compound	space group	functional	remark	formation energy [eV per atom]	measured
BiIn2LaTeS3	Pm	r²SCAN+SOC	-	-0.94	-
In2TaTi3C2	P3m1	DFT (LDA)	-	-0.73	-
SrZnSn	P63/mmc	PET-OMAD-S (machine-learned potential)	-	-0.55	-
MoZrTe4	Pmmn	r²SCAN+rVV10	-	-0.54	-
Sc2Ru2Al	Immm	DFT-r2SCAN	-	-0.57	-
ordered Rb0.5Na0.5Mg0.25Zn0.75As	Fmm2	DFT-r2SCAN	-	-0.59	-
InPtRhHf	I-4m2	DFT (LDA)	-	-0.83	-
zinc orthotitanate	Imma	SevenNet-l3i5+D3(BJ) (machine-learned potential)	-	-2.12	Zn2TiO4 (Fd-3m): formation enthalpy = -1650 kJ/mol (298 K, experimental value quoted from Kubaschewski's tables)
LiAgZnSiSe4	I-4	optB88-vdW	doubtful: it includes the strain energy of another functional's geometry	-0.59	-
Sn2AuRh	P-3m1	rMS-RPBEl	doubtful: it includes the strain energy of another functional's geometry	-0.40	-
KNaRbIrH6	F-43m	r²SCAN+SOC	-	-0.39	-
K4SSe	P4/mmm	DFT-PBEsol	-	-1.08	-
TiZn2GeO6	R3	WC	doubtful: it includes the strain energy of another functional's geometry	-2.00	-
Sc4GaN5	Immm	DFT-PBEsol	-	-1.65	-
MgCo2Al3	P4/mmm	SCAN	doubtful: it includes the strain energy of another functional's geometry	-0.41	-
Sr2Cu2In	Immm	DFT-PBEsol	-	-0.18	-